Calculated properties

1. Nb5Ni2V in P-4m2, no. 115: r²SCAN volume 15.7 Å³/atom
2. Ni6Ag2Co3CuSn4 in Cm: PBEsol volume 13.4 Å³/atom
3. MgAgF4 in P21/c: r²SCAN volume 12.1 Å³/atom
4. copper(I) tetrathiophosphate in P-43m, no. 215: PET-OMat-S (machine-learned potential) volume 17.5 Å³/atom; vs measured: Cu3PS4 (Pmn21): volume = 17.52 Å³/atom (diffraction)
5. Co3NiPt3 in R3m, no. 160: EAM (force field) volume 12.8 Å³/atom
6. BC2V6 in R-3, no. 148: PET-MAD-S 1.6 (machine-learned potential) volume 11.0 Å³/atom
7. O2Y in C2/m, no. 12: HSE06 volume 12.8 Å³/atom; vs measured: O2Y (P21/c): volume = 17.16 Å³/atom (diffraction)
8. Ca2CoO3 in Immm: CHGNet 0.3.0 (machine-learned potential) volume 12.9 Å³/atom; vs measured: Ca2CoO3 (Cm): volume = 19.71 Å³/atom (diffraction)